First-principles data

Within PET-OMAD-S (machine-learned potential), GaAlAsSb in P3m1 (+0.8% uniaxial strain along [0001]) (remark: without LO-TO splitting) is found to have a maximum zone-center phonon frequency (no LO-TO splitting) of 318 cm^-1.

Within r²SCAN, NaLaTi₂O₆ in Fm-3m, no. 225 is found to have an average volume per atom of 11.6 Å³ per atom.

wolframite-type ScNbO4 in P2/c (+2% biaxial strain in the (001) plane) was studied in HSEsol, where its computed minimum direct band gap equals 5.001 eV. Experimentally, unstrained ScNbO4 (monoclinic wolframite-type, P2/c) has a band gap of 4.8 eV (powder, UV-vis diffuse reflectance).

An atomically thin sheet of VO₂ was studied in DFT-LDA, where its computed VBM–CBM gap equals 0.00 eV.